DFT results

Q: What does mBEEF give for the (11-20) surface of LaScO3 in P-6m2 (17.8 Å film)?
A: The calculated E_gap is 1.2 eV.
As measured, bulk LaScO3 (Pnma) has a band gap of 6.0 eV (onset of optical conductivity).

Q: What does SOGGA give for the Ba3Ga2Si4(001) surface in C2/m (8.8 Å film)?
A: The calculated E_gap is 0.0 eV.

Task: estimate the LDA result for a film with its surfaces parallel to the (001) planes of Ir2O2F3 (about 11 Å thick (on the ordered crystal's own axes)).
Answer: calculated E_gap 0.0 eV

Q: What does PBEsol give for the Cu2SiS2Se(010) surface in Imm2 (11.0 Å film)?
A: The calculated E_gap is 0.4 eV.

Q: What does HSE06 give for ordered Ag6Sn0.5Ge0.5SO8 in I-4m2?
A: The calculated E_gap is 0.6 eV.

Q: What does HSE06 give for rock-salt ScSe?
A: The calculated E_gap is 0.0 eV.

Task: estimate the rev-vdW-DF2 result for Hf2PtS2Te4 in Cm.
Answer: calculated E_gap 0.0 eV

Task: estimate the HSEsol+SOC result for the orthorhombic perovskite NaOsO3(100) surface (10.7 Å film).
Answer: calculated E_gap 0.0 eV
As measured, bulk NaOsO3 (Pnma) has a band gap of 0.1 eV (extrapolated to 0 K, by optical conductivity).